DFT results

1. MgCrVO4 (Imma): r2SCAN+U atomic volume 10.5 Å³ per atom
2. Sc2TaCo3 (Cmmm): r2SCAN+rVV10 atomic volume 15.0 Å³ per atom
3. tetradymite-type Sb2Te2Se (R-3m): vdW-DF-cx atomic volume 30.1 Å³ per atom; vs expt.: volume = 30.32 Å³/atom (302 K, diffraction)
4. Mg3Hg2Se5 (I-4m2): r²SCAN atomic volume 27.5 Å³ per atom
5. PrBiSe2 (R-3m): r2SCAN+rVV10 atomic volume 33.9 Å³ per atom
6. Ca2Cu3O5 (Cmmm): r2SCAN+U atomic volume 11.8 Å³ per atom
7. CdSnAsP (I212121): r²SCAN atomic volume 26.9 Å³ per atom
8. Y3Hf2N4 (P-3m1): rev-vdW-DF2 atomic volume 14.9 Å³ per atom